Simulation summary

formula  space group  functional  remark  result  experiment
Ba3Al10GeO20  C2/m, #12  r²SCAN  -  ε_inf 3.01; ε_ionic 6.83; refractive index 1.74; birefringence 0.029; below-gap reflectance 0.072; α_e 40.0 Å³ per formula unit  -
YSF  P63/mmc, #194  HSE06  -  ε_inf 4.17; refractive index 2.04; birefringence 0.007; below-gap reflectance 0.117; α_e 7.27 Å³ per formula unit  -
CaCu3Pt4O12  Im-3, #204  r2SCAN and PBEsol+U  has imaginary modes  ε_inf 12.8; refractive index 3.58; birefringence 0.000; below-gap reflectance 0.318; α_e 40.2 Å³ per formula unit; maximum polar-mode LO frequency ω_LO 670 cm⁻¹  -
HfGeS4  Cmc21  r2SCAN and r2SCAN+rVV10  -  ε_inf 6.92; ε_ionic 3.06; refractive index 2.63; birefringence 0.519; below-gap reflectance 0.202; α_e 20.5 Å³ per formula unit  -
Sr3(BO3)2  R-3c, #167  r²SCAN  -  ε_inf 2.94; ε_ionic 6.58; refractive index 1.71; birefringence 0.117; below-gap reflectance 0.069; α_e 13.9 Å³ per formula unit  -
InAlP2  P-4m2, #115  HSE06  -  ε_inf 8.08; refractive index 2.84; birefringence 0.019; below-gap reflectance 0.230; α_e 15.4 Å³ per formula unit  InAlP2 (alloy, F-43m): refractive index 2.9251 (film, at 1735.21 nm, spectroscopic ellipsometry at 1.735 µm)
γ′-V2O5  Pnma  HSE06  -  ε_inf 4.51; refractive index 2.12; birefringence 0.377; below-gap reflectance 0.129; α_e 12.4 Å³ per formula unit  V2O5 (Pmmn): electronic permittivity 4, refractive index 2.42
Tl2S5  P212121  HSE06  -  ε_inf 6.23; refractive index 2.50; birefringence 0.105; below-gap reflectance 0.183; α_e 27.3 Å³ per formula unit  -
CrVO4-type InPO4  Cmcm, #63  HSE06  -  ε_inf 2.95; refractive index 1.72; birefringence 0.019; below-gap reflectance 0.070; α_e 6.85 Å³ per formula unit  refractive index 1.608 (orthorhombic, least principal value)
Mg2InVO6  R3, #146  r²SCAN  -  ε_inf 5.04; ε_ionic 14.0; refractive index 2.25; birefringence 0.063; below-gap reflectance 0.147; α_e 14.6 Å³ per formula unit  -
TlNdSe2  R-3m, #166  HSE06  -  ε_inf 7.24; refractive index 2.69; birefringence 0.064; below-gap reflectance 0.210; α_e 19.6 Å³ per formula unit  -
DyCl3  Cmcm, #63  HSE06  -  ε_inf 3.49; refractive index 1.87; birefringence 0.172; below-gap reflectance 0.092; α_e 10.2 Å³ per formula unit  -
VO2  P-1, #2  HSE06  -  ε_inf 5.68; refractive index 2.38; birefringence 0.335; below-gap reflectance 0.167; α_e 4.87 Å³ per formula unit  VO2 (P21/c): electronic permittivity 9.7, refractive index 2.51 (at 630 nm)
Ba(XeF2)5(AsF6)2  Fmmm  r²SCAN  -  ε_inf 2.27; ε_ionic 3.41; refractive index 1.51; birefringence 0.127; below-gap reflectance 0.041; α_e 39.2 Å³ per formula unit  -
Cu2InBSe4  I-4, #82  r²SCAN  -  ε_inf 9.33; ε_ionic 2.46; refractive index 3.05; birefringence 0.020; below-gap reflectance 0.257; α_e 28.9 Å³ per formula unit  -
MgAs2  I4122, #98  HSE06  -  ε_inf 9.17; refractive index 3.03; birefringence 0.137; below-gap reflectance 0.254; α_e 12.7 Å³ per formula unit  -
Ca2(CN2)F2  P-3m1, #164  HSE06  -  ε_inf 2.56; refractive index 1.60; birefringence 0.193; below-gap reflectance 0.053; α_e 8.06 Å³ per formula unit  -